Calculated properties

compound  symmetry  functional  result  experimental value
layered CrLiO₂  R3̄m, rhombohedral  PBE  largest atomic moment 2.27 μB; magnetisation 0.00 T; lead of parallel spins over the best other order -116 meV per magnetic atom  ordered moment 2.68 μB (for Cr, give or take 0.13)
CaRu2O6  P-31m  r2SCAN  largest atomic moment 1.43 μB; magnetisation 0.00 T; lead of parallel spins over the best other order -159 meV per magnetic atom  -
MnCuKS₂  I4̄m2, tetragonal  PBE  largest atomic moment 3.67 μB; magnetisation 0.00 T; lead of parallel spins over the best other order -260 meV per magnetic atom  -
Mo₂CsF₇  P4/nbm, tetragonal  r2SCAN  largest atomic moment 1.63 μB; magnetisation 0.00 T; lead of parallel spins over the best other order -71 meV per magnetic atom  -
B-type Yb₂O₃  -  r2SCAN  largest atomic moment 0.92 μB; magnetisation 0.00 T; lead of parallel spins over the best other order 0.0 meV per magnetic atom  Yb2O3 (Ia-3): ordered moment 1.86 μB (for Yb, 1.25 K, site II)
Na₂BN₂  Immm, orthorhombic  r2SCAN  largest atomic moment 0.24 μB; magnetisation 0.00 T; lead of parallel spins over the best other order -1 meV per magnetic atom  -
Mn₃B₁₀  C2/m, monoclinic  r2SCAN  largest atomic moment 0.78 μB; magnetisation 0.00 T; size of the spin polarisation at Fermi level 0.0 %; lead of parallel spins over the best other order -13 meV per magnetic atom  -
Li2CrH4  I4/mmm  r2SCAN  largest atomic moment 2.58 μB; magnetisation 0.68 T; lead of parallel spins over the best other order 9 meV per magnetic atom  -